Compound; Symmetry; System; Functional; Remark; Result; measured
Ag4Cd2SnGeS8; Pm; at 4.5 GPa; r2SCAN0; -; calculated band gap 2.65 eV; -
tetragonal Li₂MnSiSe₄; I4̄2m, tetragonal; +1.5% equibiaxial strain in (001); HSE06; -; "largest spin moment on one atom 4.522 μB; energy relative to the unstrained cell 2.022 meV/atom; mean in-plane stress, positive in tension 0.915 GPa"; -
tetragonal Sc₃Ga₂N₅; I4̄m2, tetragonal; -; HSE06; -; calculated band gap 3.22 eV; -
tetragonal MgSnS₂; P4/nmm, tetragonal; -; PBEsol; without LO-TO splitting; top optical phonon 398 cm-1; -
Fe2WCSn; P4/mmm; +2% biaxial strain in the (001) plane; BLYP; -; "density of states within about 0.2 eV of the Fermi level 0.616 states/eV per atom; spin polarisation near the Fermi level -49.83 %; largest spin moment on one atom 1.966 μB"; -
TaFe2; Fd-3m; -; HSE06; -; calculated band gap 0.00 eV; TaFe2 (P63/mmc): band gap 0 eV (metallic, no gap)
NiAs-type ScTe; P63/mmc; -2.4% uniaxial strain along [11-20]; MS1; doubtful; energy relative to the unstrained cell 2.775 meV/atom; -
cubic KAsN₂; Fd3̄m, cubic; -; PBEsol; -; median energy of the optical transitions 6.431 eV; -
tetragonal Ga₄AlAs₅; I4̄, tetragonal; -; PBEsol; -; "hole mass (harmonic mean over directions) 0.103 m_e; shear modulus (Hill average) 41.19 GPa; Young's modulus (Hill average) 103.6 GPa; Poisson's ratio (Hill average) 0.258; Vickers hardness (empirical estimate) 6.219 GPa"; -
orthorhombic ScAuSn; Pnma, orthorhombic; -; PET-MAD-S 1.6 (machine-learned potential); -; energy of formation -0.66 eV/atom; -
rhombohedral H₄SnNCl₃; R3, rhombohedral; -; LDA; -; calculated smallest direct gap 2.132 eV; -
1T-HfSe₂; -; under uniaxial strain of -1.5% in the [0001] direction; GLLB-SC; -; mean electron mass 0.50 m_e; -
rhombohedral KLaSSe; R3m, rhombohedral; -; LC-ωPBE; -; calculated band gap 8.00 eV; -
tetragonal Ba₂In₇Sn; P4̄m2, tetragonal; under uniaxial strain of -0.5% in the [110] direction; r2SCAN; -; calculated band gap 0.00 eV; -
Ag3AlGa2S6; P31c; +2.4% uniaxial strain along [11-20]; PBEsol; -; volume 18.4 Å³/atom; -
orthorhombic BaLa₂O₄; Cmcm, orthorhombic; under uniaxial strain of -0.75% in the [100] direction; vdW-DF-C09; -; mean electron mass 0.72 m_e; -
tetragonal Ti₄N₃; I4/mmm, tetragonal; P = 10 GPa; v2-sregTM; -; calculated band gap 0.00 eV; -
orthorhombic La₂Ni₂O₅; Pbam, orthorhombic; -; PBEsol; -; volume 11.6 Å³/atom; -
BeGePSb; Cc; -; HISS; -; "calculated smallest direct gap 1.458 eV; hole mass (harmonic mean over directions) 0.199 m_e"; -
orthorhombic Ag₂GeSTe₂; Cmc2₁, orthorhombic; under uniaxial strain of -1.6% in the [100] direction; LDA; -; calculated band gap 0.00 eV; -
orthorhombic Ga₂STe₂; Imm2, orthorhombic; -0.75% equibiaxial strain in (100); HSE06; -; calculated band gap 2.32 eV; -
trigonal Nb₃PtS₈; P3̄m1, trigonal; -; rev-vdW-DF2; -; volume 19.1 Å³/atom; -
orthorhombic Pb₂SeTe; Imma, orthorhombic; -; PBEsol; -; volume 30.8 Å³/atom; -
tetragonal SrGdF₅; P4/mmm, tetragonal; -; r2SCAN; -; net moment 1.00 μB/atom; -
WO2; I41/a; -; r2SCAN; -; "density of states within about 0.4 eV of the Fermi level 0.200 states/eV per atom; highest zone-centre vibration of the computed cell 791.6 cm⁻¹"; -
rhombohedral CSe₂; R3̄c, rhombohedral; -; DD-RSH-CAM; -; calculated band gap 3.93 eV; -
A15 Nb₃Al; -; P = 3 GPa; AM05; -; density of states within about 0.2 eV of the Fermi level 1.482 states/eV per atom; -
trigonal Ba₃Au₂Zn₂P₄; P3̄m1, trigonal; P = 6 GPa; r2SCAN; -; change in volume -7.474 %; -
tetragonal YZr₂Au₃; P4/mmm, tetragonal; -; PBEsol; -; energy of formation -0.63 eV/atom; -
monoclinic C₈H₂Cl₄O₄; C2/m, monoclinic; P = 4.5 GPa; BEEF-vdW; doubtful; hole mass (harmonic mean over directions) 3.665 m_e; -
tetragonal Ba₂Pt₄GeSb₃; P4̄m2, tetragonal; -; OFR2; doubtful: it includes the strain energy of another functional's geometry; energy of formation -0.83 eV/atom; -
orthorhombic Y₆Rh₂Al₅ZnGe₄; Amm2, orthorhombic; -; HSE06; -; density of states within about 0.4 eV of the Fermi level 0.205 states/eV per atom; -